Calculated properties

Mg2Cd2ZnS5 (Cm); r²SCAN; formation energy per atom: -1.19 eV per atom
SnGe₃RuP₄ (P1, #1); HSE06; ρ_calc: 5.480 g cm⁻³; mean NN distance: 2.382 Å; a-axis lattice constant: 5.149 Å; unit cell dimension b: 5.841 Å; unit-cell parameter c: 6.438 Å; Ge–neighbour distance averaged over the 4 closest atoms: 2.412 Å
monoclinic tungsten trioxide (P2₁/c, #14), +3% uniaxial deformation along [010], cell otherwise fixed; PET-MAD-S 1.6 (machine-learned potential); energy relative to the unstrained structure: 2.414 meV atom⁻¹; uniaxial stress σ (positive in tension): 2.296 GPa
Zr₂TiPtSi₄ (Pm, #6), in the Zr₂TiNiSi₄ lattice; PBEsol (remark: doubtful: the average over energy may be far from the value at the Fermi level itself, and can even change the other way); DOS within ~0.2 eV of EF: 0.427 states/eV per atom
Al₅C₃N (P6₃mc, #186), biaxially strained by +3% in the (10-10) plane, cell otherwise fixed; HSE12s; calculated minimum direct energy gap: 2.474 eV
Fe₃Ni₂ (I4/mmm, #139); SOGGA; volume per atom: 10.7 A^3/atom
BaMgNF (P4/nmm, #129); TASK (remark: doubtful); directional harmonic mean hole mass ⟨1/mh*⟩⁻¹: 1.947 mₑ
InHf₄N₄ (I4/m, #87); PBEsol; formation energy per atom: -1.35 eV per atom
TiCoCuAl (Pmm2, #25); PBEsol; lowest Γ-point phonon frequency excluding acoustic modes (imaginary reported as negative): 114.0 1/cm
YCuNiGe₂ (I-4m2, #119); PBEsol (remark: without LO-TO splitting); highest-frequency Γ mode without LO–TO splitting: 257 1/cm
AgCu₂Bi (Pmmn, #59); PBEsol; formation energy per atom: 0.17 eV per atom
RbB₂NbO₆ (R-3, #148), in the KB₂NbO₆ lattice; HSE06; calculated VBM–CBM gap: 4.14 eV
InAl₂As₂Bi (P3m1, #156); PBEsol+D3; volume per atom: 27.3 A^3/atom
FePt2Hg (P4/mmm), on the lattice of FePt2Zn; HSE06 (remark: without LO-TO splitting); highest-frequency Γ mode without LO–TO splitting: 292 1/cm
Au₂HgGeTe₄ (I-42m, #121), [100] axis strained uniaxially by -0.5%; PET-MAD-S 1.6 (machine-learned potential); energy relative to the unstrained structure: 0.043 meV atom⁻¹; uniaxial stress σ (positive in tension): -0.079 GPa
Ag2CdSnSTe3 (Cm), -1% uniaxial strain along [010]; r²SCAN (remark: without LO-TO splitting); highest-frequency Γ mode without LO–TO splitting: 295 1/cm
TiMo (Fd-3m, #227); r2SCAN-L; volume per atom: 16.0 A^3/atom
TiTaO₄ (I4₁md, #109); PBEsol; volume per atom: 11.1 A^3/atom
Na₂HOBr (P2₁/m, #11); SevenNet-0 (machine-learned potential); formation energy per atom: -1.50 eV per atom
Mg6Ga2N (Fm-3m); PBEsol; DOS within ~0.4 eV of EF: 0.394 states/eV per atom; maximum phonon frequency at Γ (simulation cell): 481.2 1/cm
ZnZr₃ (Pmm2, #25); MS1; volume per atom: 20.9 A^3/atom
ScZn₂ (P6/mmm, #191); HSE12s (remark: without LO-TO splitting); highest-frequency Γ mode without LO–TO splitting: 213 1/cm
Mg4Hg2Se4TeS (Cm); PET-MAD-S 1.6 (machine-learned potential); formation energy per atom: -1.03 eV per atom
CaNbSbO₆ (Cm, #8); optPBE-vdW; Hill-averaged shear modulus GH: 46.73 GPa; Young's modulus (Voigt–Reuss–Hill average): 119.8 GPa; CaNb₂O₆–CaSb₂O₆ mixing energy (C2/m endmembers as reference): 21.18 meV atom⁻¹; Hill-averaged Poisson ratio: 0.282; longitudinal wave speed cL in a polycrystal: 5.819 km/s; isotropic aggregate VS: 3.208 km/s
Sc₃Cu₂Zn (P4/mmm, #123); MACE-MPA-0 (machine-learned potential); K0: 72 GPa
Rb₂MgZnSTe₂ (Cm, #8); PBEsol; formation energy per atom: -0.96 eV per atom
AuCu5Al2 (I4/mmm); MACE-MPA-0 (machine-learned potential); K0: 136 GPa
Sr2TiO4 (Pbam); r2SCAN+rVV10; volume per atom: 13.6 A^3/atom; vs experimental value: Sr2TiO4 (I4/mmm): volume = 13.58 Å³/atom (diffraction)
Sc3GaN (Pm-3m); PBEsol; directionally averaged bare plasma frequency: 3.099 eV; directionally averaged resistivity–mean free path product: 19.26 10⁻¹⁶ Ω m²; Hill-averaged Poisson ratio: 0.190; longitudinal wave speed cL in a polycrystal: 7.417 km/s; isotropic aggregate VS: 4.589 km/s; elastic-constant Debye temperature TD: 594.3 K
rock-salt gallium nitride; r²SCAN (remark: doubtful: two programs disagree under PBEsol); average lattice thermal conductivity at room temperature: 12.53 W/(m K); average lattice thermal conductivity of the isotopically pure crystal at room temperature: 12.59 W/(m K); vs experimental value: GaN (phase not stated): thermal conductivity = 2.3 W/(cm K) (single crystal, freestanding bulk, low dislocation density)
rock-salt zirconium nitride (Fm-3m, #225), ε_biax = -1.5% in the (111) plane; PET-OMat-S (machine-learned potential); volume per atom: 11.9 A^3/atom; vs experimental value: unstrained ZrN (Fm-3m): volume = 11.99 Å³/atom (diffraction)
MgZnSSe (R3m, #160), ε_biax = +3% in the (10-10) plane; r²SCAN; a-axis lattice constant: 3.957 Å; unit-cell parameter c: 40.56 Å; ρ_calc: 3.543 g cm⁻³; mean NN distance: 2.440 Å; minimum first-shell distance around Se: 2.465 Å; distance from selenium to the furthest atom in its first coordination sphere: 2.638 Å